A neutral N interstitial in TiTaAl4 (space group I-4m2) (24-atom cell, from the pure elements) was studied in HSE06 (remark: doubtful: it includes the strain energy of another functional's geometry), where its defect formation energy equals -0.49 eV.

Within PET-MAD-S 1.6 (machine-learned potential), the (010) surface plane of GeRhZr (space group Pnma, no. 62) (8.0 Å film) is found to have a surface energy of 2.23 J/m².

Within PBEsol, the (100) surface plane of BaMgO2 (space group P4/nmm, no. 129) (9.8 Å film) is found to have an electron affinity of 1.35 eV.

AsNaS2 (space group C2/c, no. 15) was studied in TASK, where its calculated smallest direct gap equals 2.231 eV. As measured, AsNaS2 (P21/c) has a band gap of 2.23 eV.

The (010) surface plane of Ag2HgS3SnTe (space group Cm, no. 8) (8.2 Å film) was studied in HSE06, where its ionization potential equals 6.52 eV.

The (110) surface of Cd2OSe (space group I-42d) (7.9 Å film) was studied in vdW-DF3-opt2, where its electron affinity equals 5.01 eV.

Within r2SCAN, B replacing Ge in calcium metagermanate perovskite (space group Pnma, no. 62) (1 in 8) is found to have a lattice constant a of 5.368 Å, a lattice constant b of 7.431 Å, a lattice constant c of 5.259 Å, a mean distance from the doped site to its 6 nearest neighbours of 1.872 Å and a change in volume per atom of 1.265 %.

Within r2SCAN, the (100) surface plane of Co2Hf3Rh (space group Cmmm, no. 65) (6.7 Å film) is found to have a density of states within about 0.2 eV of the Fermi level of 0.629 states/eV per atom.